Simulation summary

rhombohedral MgLaLuSiO6 in R3, #146 was studied in HSE06+BSE (remark: doubtful), where its binding energy of the lowest direct exciton equals 0.902 eV, its energy of the lowest bright exciton equals 6.053 eV and its refractive index at 589 nm with excitons equals 2.064.

Experiment gives BaMg4Ge3 (P4/mmm) a = 4.633 Å. tetragonal BaMg4Ge3 in P4/mmm, #123 was studied in r²SCAN, where its density equals 4.026 g/cm³, its mean distance to the nearest neighbour equals 2.812 Å, its lattice constant a equals 4.626 Å, its lattice constant c equals 8.721 Å and its mean distance from the Ba site to its 16 nearest neighbours equals 3.569 Å.

InAlP2 in P-4m2 (+3% biaxial strain in the (001) plane) was studied in PET-OMat-S+D3(BJ) (machine-learned potential), where its mean lattice thermal conductivity at 300 K equals 32.91 W/(m K), its lattice thermal conductivity across the c axis at 300 K equals 38.19 W/(m K), its lattice thermal conductivity along the c axis at 300 K equals 22.37 W/(m K) and its mean lattice thermal conductivity at 300 K with a single isotope of each element equals 33.00 W/(m K).

Within r²SCAN, orthorhombic Hf2CuAg in Cmm2, #35 is found to have a volume of 18.0 Å³ per atom.

tetragonal AgCd2InS4 in I-42m, #121 ((001) plane strained biaxially by -4.5%, remaining dimensions unchanged) was studied in r²SCAN, where its calculated smallest direct gap equals 1.329 eV.

Within rVV10, trigonal SrRu2O6 in P-31m, #162 is found to have a volume of 13.8 Å³ per atom.

tetragonal ordered Mg0.2Cd0.8O in I-4, #82 was studied in r2SCAN+D4, where its lowest optical phonon at the zone centre (negative if imaginary) equals 79.19 cm⁻¹.

Within HSE, CaLi2InS4 in I-42m (remark: doubtful: the cell is unstable against strain in DFT) is found to have an elastic constant C11 of 78.03 GPa, an elastic constant C12 of 51.04 GPa, an elastic constant C13 of 28.07 GPa, an elastic constant C33 of 29.88 GPa and an elastic constant C44 of -3.16 GPa.

orthorhombic TaVGe2Si2 in Amm2, #38 was studied in PET-MAD-S 1.6 (machine-learned potential), where its shear modulus (Hill average) equals 120.8 GPa, its Young's modulus (Hill average) equals 286.7 GPa, its Poisson's ratio (Hill average) equals 0.186, its longitudinal speed of sound in a polycrystal equals 6.126 km/s, its transverse speed of sound in a polycrystal equals 3.804 km/s and its elastic Debye temperature equals 513.6 K.

Within PET-OMat-S (machine-learned potential), trigonal Be2ZnAs2 in P3m1, #156 is found to have a lowest optical phonon at the zone centre (negative if imaginary) of 37.11 cm⁻¹.

Within r2SCAN+SOC, tetragonal Sn2CGe in P-4m2, #115 (remark: doubtful: the gap is so narrow that the bands may be crossed or inverted) is found to have a calculated smallest direct gap of 0.062 eV.

Within PET-OMat-S+D3(BJ) (machine-learned potential), rhombohedral ordered InSbS1.5Se1.5 in R3m, #160 (-2% (0001) biaxial strain) is found to have a volume of 23.8 Å³ per atom.

Within GGA-PBEsol, rhombohedral HfTa3Ti6Ir2 in R3m, #160 is found to have an energy of formation of -0.38 eV per atom.

In experiments on CuInS2 (I-42d), the thermal conductivity is 0.037 W/(cm K), or 3.7 W/(m K) (chalcopyrite). chalcopyrite copper indium sulfide was studied in r²SCAN, where its lowest optical phonon at the zone centre (negative if imaginary) equals 71.90 cm⁻¹, its mean lattice thermal conductivity at 300 K equals 9.197 W/(m K), its lattice thermal conductivity across the c axis at 300 K equals 9.076 W/(m K), its lattice thermal conductivity along the c axis at 300 K equals 9.438 W/(m K) and its mean lattice thermal conductivity at 300 K with a single isotope of each element equals 9.234 W/(m K).

Within SevenNet-0 (machine-learned potential), tetragonal Li2CdI4 in P-42m, #111 (+2.4% (001) biaxial strain) is found to have a volume of 39.4 Å³ per atom.

Experiment gives Mo (Im-3m) a volume of 15.58 Å³/atom (diffraction). molybdenum was studied in LDA, where its volume equals 15.1 Å³ per atom.

ZnSc2In in Cmcm was studied in r2SCAN+rVV10+SOC, where its energy of formation equals -0.49 eV per atom.

Within PET-OMAD-S (machine-learned potential), trigonal SrSn2Se3 in P-3m1, #164 is found to have an elastic constant C44 of 43.04 GPa, a Poisson's ratio (Hill average) of 0.273, a longitudinal speed of sound in a polycrystal of 3.843 km/s, a transverse speed of sound in a polycrystal of 2.146 km/s and an elastic Debye temperature of 234.8 K.

orthorhombic Pt2AlGe in Pmc21, #26 was studied in GGA-PBEsol, where its bulk modulus equals 168 GPa.

cubic NbRhCo4 in F-43m, #216 was studied in PET-OMat-S (machine-learned potential), where its volume equals 12.4 Å³ per atom.

Within HSE, tetragonal Ni2CuPb in I4/mmm, #139 is found to have a calculated band gap of 0.00 eV.

monoclinic CaZnP in C2/m, #12 was studied in HSE12s, where its mean electron mass equals 0.46 electron masses.

Within HSE, GaAl2NAs2 in Cm is found to have a calculated band gap of 0.00 eV.

Within GGA-PBEsol, YCu3Si2 in Cmmm is found to have a lowest optical phonon at the zone centre (negative if imaginary) of 107.7 cm⁻¹, an electron-phonon coupling constant λ of 0.310 and an electrons' mean free path at 300 K of 11.54 nm.

Within r²SCAN, rhombohedral ordered Zr0.25Ti0.75S2 in R-3m, #166 (under an applied pressure of 6 GPa) (remark: doubtful) is found to have a lowest optical phonon at the zone centre (negative if imaginary) of 33.50 cm⁻¹.

Within GGA-PBEsol, hexagonal Ti3Ni2Zn3 in P-62m, #189 is found to have an elastic constant C33 of 181.3 GPa, an elastic constant C44 of 63.28 GPa, a Poisson's ratio (Hill average) of 0.320, a longitudinal speed of sound in a polycrystal of 5.620 km/s, a transverse speed of sound in a polycrystal of 2.890 km/s and an elastic Debye temperature of 399.8 K.

monoclinic SmGaSe2 in Pm, #6 was studied in MACE-MPA-0 (machine-learned potential), where its shear modulus (Hill average) equals 32.33 GPa, its Young's modulus (Hill average) equals 82.55 GPa, its Poisson's ratio (Hill average) equals 0.277, its longitudinal speed of sound in a polycrystal equals 3.984 km/s, its transverse speed of sound in a polycrystal equals 2.213 km/s and its elastic Debye temperature equals 255.2 K.

hexagonal AuZn5 in P-62m, #189 (under an applied pressure of 5 GPa) was studied in LDA, where its volume equals 13.4 Å³ per atom.

Within HSE, MgCdSTe in P3m1 is found to have a lowest optical phonon at the zone centre (negative if imaginary) of 43.01 cm⁻¹.

rhombohedral KZnSH in R-3m, #166 was studied in r²SCAN (remark: without LO-TO splitting), where its top optical phonon equals 1686 cm⁻¹.

tetragonal Ba2MnZn2As2O2 in I4/mmm, #139 (-0.5% (001) biaxial strain) was studied in AM05, where its calculated band gap equals 0.00 eV.

orthorhombic ordered Mg0.25Cd0.75O in Cmmm, #65 was studied in GGA-PBEsol, where its lowest optical phonon at the zone centre (negative if imaginary) equals 92.08 cm⁻¹.